Compound & Space group & System & Method & Remark & Result & expt. \\
\hline
Mg2VO3 & Immm & +2% uniaxial strain along [010] & TPSS & - & largest local magnetic moment (spin contribution) 2.384 Bohr magnetons & - \\
As$_2$La$_2$MnS$_2$Zn & P-4m2 & under biaxial strain of -0.5% in the (100) plane & HSEsol & - & largest local magnetic moment (spin contribution) 4.222 Bohr magnetons & - \\
AlCo$_4$Ti$_5$ & P4/mmm & under biaxial strain of -1% in the (110) plane & PBEsol & - & largest local magnetic moment (spin contribution) 0.570 Bohr magnetons; average in-plane stress (tensile positive) -2.334 GPa & - \\
Cl$_6$Mn$_2$Pb & P-31m & ε = +2% along [0001], all other strain components zero & HSE06 & - & largest local magnetic moment (spin contribution) 4.560 Bohr magnetons & - \\
C$_8$H$_5$NiS$_5$ & P2$_1$ & under 6 GPa & r2SCAN+rVV10 & - & largest local magnetic moment (spin contribution) 0.450 Bohr magnetons & - \\
Cl$_6$FeTl & R-3 & magnetic moments in a 120° spiral & LDA+U & - & largest local magnetic moment (spin contribution) 3.914 Bohr magnetons; energy relative to the FM-initialized state -13.57 meV per Fe atom & - \\
F$_7$KMn$_2$ & Cmmm & - & HSE06 & - & largest local magnetic moment (spin contribution) 3.476 Bohr magnetons & - \\
Ag$_2$MgMnO$_4$ & P2/m & - & LDA & - & largest local magnetic moment (spin contribution) 2.685 Bohr magnetons & - \\
C$_4$H$_{24}$Cl$_2$N$_8$NiO$_8$Se$_4$ & P-1 & - & HSE06 & - & largest local magnetic moment (spin contribution) 1.661 Bohr magnetons & - \\
MgV2P2O10 & C2/m & -1% uniaxial strain along [010] & r2SCAN & - & largest local magnetic moment (spin contribution) 1.039 Bohr magnetons; elastic strain energy 1.209 meV/atom; uniaxial normal stress (compression negative) -2.986 GPa & - \\
InMnRh$_2$ & P4/mmm & - & HSE06 & - & largest local magnetic moment (spin contribution) 4.250 Bohr magnetons & - \\
IrO$_{12}$Y$_6$ & R-3 & ε_[0001] = +4.5%, uniaxial & LAK & - & largest local magnetic moment (spin contribution) 1.811 Bohr magnetons & - \\
osmium tetrachloride & Cmmm & - & HSE06 & - & largest local magnetic moment (spin contribution) 1.493 Bohr magnetons & - \\
MnCl2 & P21 & on the lattice of CrCl2 & LDA & - & largest local magnetic moment (spin contribution) 4.761 Bohr magnetons & - \\
HoIO$_4$Y$_2$ & P4/mmm & - & HSE06 & - & largest local magnetic moment (spin contribution) 3.933 Bohr magnetons & - \\
MoO$_5$P & C2/c & under 6 GPa & r2SCAN & - & largest local magnetic moment (spin contribution) 0.942 Bohr magnetons & - \\
thallium manganese fluoride & Pm-3m & ε_[001] = +2%, uniaxial & B3PW91 & - & largest local magnetic moment (spin contribution) 4.606 Bohr magnetons & unstrained TlMnF3 (cubic perovskite, Pm-3m): ordered moment = 4.9 μB (for Mn, 4.2 K, neutron diffraction) \\
gadolinium orthogallate & Pm-3m & constrained to the LaGaO$_3$ lattice & LDA & - & largest local magnetic moment (spin contribution) 6.873 Bohr magnetons & - \\
MnPdO4 & C2/m & - & vdW-DF2 & - & largest local magnetic moment (spin contribution) 2.708 Bohr magnetons & - \\
NbVBr6 & P-31m & on the lattice of NbVI6 & MS0 & - & largest local magnetic moment (spin contribution) 2.529 Bohr magnetons & - \\
FeNbO$_6$Pb$_2$ & Fm-3m & ε_[110] = +0.8%, uniaxial & HSE06 & not the ground state & largest local magnetic moment (spin contribution) 4.244 Bohr magnetons; elastic strain energy 0.470 meV/atom; uniaxial normal stress (compression negative) 1.765 GPa & unstrained PbFe0.5Nb0.5O3 (alloy, rhombohedral perovskite, R3): ordered moment = 0.8 μB (polycrystal, for Fe, 77 K, neutron diffraction) \\
sodium chromite & C2/m & - & PBEsol & - & largest local magnetic moment (spin contribution) 2.682 Bohr magnetons & - \\
iron monoboride & Cmcm & parallel spins & LDA & - & largest local magnetic moment (spin contribution) 1.069 Bohr magnetons & FeB (Pnma): ordered moment = 1.1 μB (for Fe, 4 K, magnetisation) \\
Ag$_2$MnSe$_4$Si & I-4 & constrained to the Na$_2$MnSiSe$_4$ lattice & HSE06 & - & largest local magnetic moment (spin contribution) 4.509 Bohr magnetons & - \\
BaMn4O7 & P63/m & - & PBEsol & not the ground state & largest local magnetic moment (spin contribution) 3.631 Bohr magnetons & - \\
CrGaSe$_3$ & P2$_1$/m & FM spin arrangement & CAM-B3LYP & - & largest local magnetic moment (spin contribution) 3.116 Bohr magnetons & - \\
Cl$_{12}$ReTe$_2$ & P-1 & ε_[001] = -1.2%, uniaxial & r2SCAN-L & - & largest local magnetic moment (spin contribution) 2.216 Bohr magnetons & - \\
MnSe$_4$Ti$_2$ & C2/m & parallel spins & PBEsol & - & largest local magnetic moment (spin contribution) 3.562 Bohr magnetons; mean density of states in a window of roughly ±0.4 eV centred on E$_F$ 0.601 states/eV per atom; spin polarization P close to the Fermi level -15.00 % & - \\
ferric bromide & R-3 & under 0.5 GPa & r2SCAN+rVV10 & - & largest local magnetic moment (spin contribution) 3.942 Bohr magnetons & FeBr3 (R-3) at ambient pressure: ordered moment = 4.9 μB (single crystal, for Fe, 4.8 K, single-crystal neutron diffraction) \\
Cs$_2$F$_5$Fe & P4/mmm & - & r2SCAN & - & largest local magnetic moment (spin contribution) 4.225 Bohr magnetons & - \\
γ-MnS & P63mc & at 1.5 GPa & WC & not the ground state; doubtful: differences from other cells or methods may come from unequal k-meshes, smearings or other settings & largest local magnetic moment (spin contribution) 4.075 Bohr magnetons; MCA energy (positive for easy-axis anisotropy) -0.009 meV/atom; uniaxial magnetocrystalline anisotropy constant K$_u$ (positive for easy axis) -0.071 MJ/m³; m$_L$ (most magnetic element) 0.008 Bohr magnetons & MnS (wurtzite, P63mc) at ambient pressure: ordered moment = 5 μB (for Mn) \\
Fe3Sn & P63/mmc & +1% uniaxial strain along [1-100] & HISS & doubtful: the cells may be in different spin or electronic states, so their differences needn't come from the stated change & largest local magnetic moment (spin contribution) 3.014 Bohr magnetons & unstrained Fe3Sn (P63/mmc): ordered moment = 2.27 μB (single crystal, for Fe, 2 K, SQUID saturation magnetisation per Fe) \\